First-principles data

MACE-MPA-0 (machine-learned potential) predicts that the (10-10) face of Mo2W in No. 164 (3.8 Å thick film) has a surface formation energy of 2.93 J/m².

DFT-PBEsol gives Cr2Si6W in No. 21 a softest optical mode frequency at q = 0 (negative if unstable) of 171.9 cm⁻¹.

DFT-r2SCAN predicts that V_Ti⁰ in KLaO6Ti2 in No. 123 (40-atom supercell) has a net spin magnetic moment per cell of 4 μB and a largest on-site spin moment of 0.576 μB.

DFT-PBEsol gives V_Cu⁰ (site 2 of 2) in ordered CuIn0.5Ga0.5O2 in No. 51 (32-atom supercell) a net spin magnetic moment per cell of 1 μB and a largest on-site spin moment of 0.138 μB.

DFT-PBEsol predicts that the (001) surface of rock-salt VC in Fm-3m (16.5 Å film) has an average distance from each atom to its closest neighbor of 2.022 Å, a slab thickness between the outermost nuclei of 14.56 Å and a minimum nearest-neighbour distance of 1.923 Å.

As measured, Th2Ag (I4/mcm) has a volume of 28.06 Å³/atom (diffraction). PET-MAD-S 1.6 (machine-learned potential) gives Th2Ag in I4/mcm an average volume per atom of 27.9 A^3/atom.

DFT-r2SCAN gives B substituting for P in WP in P-6m2 (1 in 18) an electronic DOS in a window of about ±0.4 eV centered on the Fermi energy of 0.377 states/eV per atom.

SevenNet-l3i5 (machine-learned potential) gives BaCdO4Pb in No. 107 (remark: doubtful: the cell and its end members may not have kept one structure) a ΔH_mix relative to Ba2PbO4 (I4/mmm) and Cd2PbO4 (I4/mmm) of 15.58 meV/atom.

PBE+D3(BJ) predicts that TaWS2Se2 in P-6m2 (remark: doubtful) has an electronic DOS in a window of about ±0.4 eV centered on the Fermi energy of 0.363 states/eV per atom.

Measurements on bulk AlN (hexagonal, P63mc) find a band gap of 6.28 eV (0 K). PBE0@PBE gives the (10-10) face of wurtzite aluminum nitride in No. 186 (13.5 Å thick film) a computed Eg^dir of 4.833 eV.

mBJ gives ordered BaZr0.5Hf0.5O3 in No. 123 a computed bandgap of 4.27 eV.

Experiment gives Ba2PCl (R-3m) a volume of 35.15 Å³/atom (diffraction). DFT-PBEsol predicts that Ba2PCl in R-3m has an average volume per atom of 33.9 A^3/atom.